DFT results

[rev-vdW-DF2] WPd3 (100) (Pmmn), 6.8 Å thick: computed VBM–CBM gap = 0.0 eV
[BLYP] Ba2MoO4 (I4/mmm), neutral vacant O site (VO) (next to 2 Mo), supercell size: 35 atoms: electronic density of states near the Fermi level (within about 0.4 eV) = 0.490 states/eV per atom
[r²SCAN+SOC] Pb4S3Se (P2/m), neutral vacant S site (VS) (site 2 of 3), 32-atom supercell, elemental reference states (remark: doubtful: it includes the strain energy of another functional's geometry): ΔEf = 2.2 eV
[HSE06] BeZnS2 (010) (Pmn2_1), 21.7 Å thick: mean nearest-neighbour distance = 2.148 Å, distance between the top and bottom atomic planes of the slab = 20.12 Å, minimum distance between any two atoms = 2.081 Å
[vdW-DF3-opt1] MgPd2Zn (110) (P4/mmm), 4.2 Å thick (remark: doubtful): electronic density of states near the Fermi level (within about 0.2 eV) = 0.518 states/eV per atom
[PBEsol] Ir4Ni (R-3m): mean atomic volume = 13 Å3/atom
[r²SCAN+D3(BJ)-ATM] Ba6PdAg5 (C2/m), neutral vacant Ag site (VAg) (next to 4 Ag, 8 Ba and 2 Pd), 36-atom supercell, elemental reference states: ΔEf = 0.4 eV
[r2SCAN] Zr3NbTe8 (R-3m), freestanding sheet, 2 ML (remark: doubtful): electronic density of states near the Fermi level (within about 0.2 eV) = 0.255 states/eV per atom
[HISS] La6Ge3I5 (P-1), neutral I vacancy (site 1 of 3), 28-atom cell: electronic density of states near the Fermi level (within about 0.4 eV) = 0.306 states/eV per atom
[PBEsol] Ta2W9Mo (P-3m1): formation energy per atom = -0.1 eV atom⁻¹
[SevenNet-l3i5 (machine-learned potential)] BaAgAlGaSn (C2): enthalpy of mixing ΔH_mix from the Imm2 end members BaAgAlGa2 and BaAgAlSn2 = 1.220 meV per atom
[PET-MAD-S 1.6 (machine-learned potential)] Mg5Zn4 (100) (I4/mmm), 8.7 Å thick: γ_surf = 0.8 J m⁻²
[r2SCAN] Hf2S3, (010)-oriented film, ≈11 Å thick, S → O substitution at the outermost S sites: electronic density of states near the Fermi level (within about 0.2 eV) = 0.392 states/eV per atom
[r2SCAN] MgCd4Se5 (100) (I-4), 4.8 Å thick: γ_surf = 0.6 J m⁻²
[PBEsol] Bi2S3 (P-1), neutral vacant S site (VS) (2-fold site), supercell size: 30 atoms: computed largest eigenvalue gap in the neighborhood of the Fermi level = 0.515 eV, computed energy of the lowest unoccupied state relative to the highest occupied state = 0.249 eV [measured: undoped Bi2S3 (orthorhombic, Pnma): band gap = 1.3 eV]
[PET-OMat-S (machine-learned potential)] AgInSe2 (11-20) (P3m1), 6.4 Å thick: γ_surf = 0.2 J m⁻²